Sc6AlN7 (I4/mmm) (at 6 GPa) was studied in PBEsol, where its density of states within about 0.4 eV of the Fermi level equals 0.035 states/eV per atom. hexagonal BaHfAs2 (P63/mmc, hexagonal) was studied in SevenNet-l3i5 (machine-learned potential), where its energy of formation equals -1.06 eV/atom. cubic palladium monosilicide (Pm-3m, cubic) was studied in HSE06, where its calculated band gap equals 0.00 eV. In experiments on PdSi (B31, Pnma), the band gap is 0 eV (a metal, no gap). Within PBEsol, hexagonal RbPbGeO3F (P-6m2, hexagonal) is found to have a calculated smallest direct gap of 2.977 eV. Within r2SCAN, tetragonal Ca3V2O7 (I4/mmm, tetragonal) is found to have a volume of 11.3 Å³/atom. monoclinic Co2Rh3Pt2 (C2/m, monoclinic) was studied in PET-OMat-S (machine-learned potential), where its shear modulus (Hill average) equals 109.1 GPa, its Young's modulus (Hill average) equals 266.5 GPa, its Poisson's ratio (Hill average) equals 0.222, its longitudinal speed of sound in a polycrystal equals 4.646 km/s, its transverse speed of sound in a polycrystal equals 2.778 km/s and its elastic Debye temperature equals 382.4 K. CClN (I4mm) (at 3 GPa) was studied in rVV10, where its volume equals 18.3 Å³/atom. Experiment gives CClN (Pmmn) at ambient pressure a volume of 21.63 Å³/atom (diffraction). trigonal Zr2SeS (P-3m1, trigonal) was studied in HSE06 (remark: doubtful: it includes the strain energy of another functional's geometry), where its energy of formation equals -1.60 eV/atom. Within PBEsol, hexagonal Mo2CrN (P63/mmc, hexagonal) is found to have a density of states within about 0.2 eV of the Fermi level of 1.067 states/eV per atom, a spin polarisation near the Fermi level of -12.35 % and a largest spin moment on one atom of 1.002 μB. hexagonal CoNiAs (P-62m, hexagonal) was studied in HSE06, where its calculated band gap equals 0.00 eV. Within SevenNet-l3i5 (machine-learned potential), hexagonal Zr6NiSe2 (P-62m, hexagonal) is found to have an energy of formation of -0.73 eV/atom. Within PBEsol, Al (Im-3m) (at 10 GPa) is found to have a volume of 14.9 Å³/atom. As measured, Al (Fm-3m) at ambient pressure has a volume of 16.60 Å³/atom (diffraction).